First-principles data

[DFT (PBE)] Pb2AlTaO6 [P4/mmm]: volume = 12.6 Å³ per atom
[MACE-MPA-0 (machine-learned potential)] GaIn3P4 [Amm2], Amm2 ordering: volume = 25.3 Å³ per atom
[rev-vdW-DF2] HfSiC2 [P3m1]: volume = 13.1 Å³ per atom
[r2SCAN meta-GGA] CN3Ti4 [Pm-3m]: volume = 9.6 Å³ per atom
[PET-MAD-S 1.6+D3(BJ) (machine-learned potential)] HfZrGeSiO8 [I-4], -1.6% biaxial strain in the (001) plane: volume = 9.8 Å³ per atom
[DFT (PBEsol)] wurtzite cadmium sulfide [P6_3mc]: volume = 24.6 Å³ per atom; vs observed: volume 25.12 Å³/atom (diffraction)
[EAM (force field)] Fe2Ni [P-3m1], +2% biaxial strain in the (0001) plane: volume = 11.8 Å³ per atom
[r2SCAN meta-GGA] Cd3ZnTe2Se2 [Amm2], -1.2% uniaxial strain along [001]: volume = 30.2 Å³ per atom
[r2SCAN meta-GGA] Co6TaV [P-6m2]: volume = 11.1 Å³ per atom
[revTPSS] epsilon-tantalum nitride [P-62m], under biaxial strain of -2% in the (0001) plane: volume = 11.0 Å³ per atom; vs observed: unstrained TaN (P-62m): volume 11.34 Å³/atom (diffraction)
[DFT (PBE)] Al3N4Sc [Pm-3m], external pressure of 8 GPa: volume = 9.1 Å³ per atom
[MACE-MPA-0 (machine-learned potential)] Ni3Pd4 [R-3m], under biaxial strain of +3% in the (0001) plane: volume = 14.2 Å³ per atom
[LAK] wurtzite AlAs [P63mc]: volume = 23.5 Å³ per atom; vs observed: AlAs (F-43m): volume 22.67 Å³/atom (diffraction)
[GFN1-xTB (tight binding)] Al5As3P2 [R3m], under biaxial strain of +1% in the (0001) plane: volume = 21.8 Å³ per atom
[DFT (PBEsol)] AgCo [Cmmm]: volume = 13.9 Å³ per atom
[PET-OMAD-S (machine-learned potential)] cadmium germanium nitride [R3m], under biaxial strain of +1% in the (0001) plane: volume = 13.6 Å³ per atom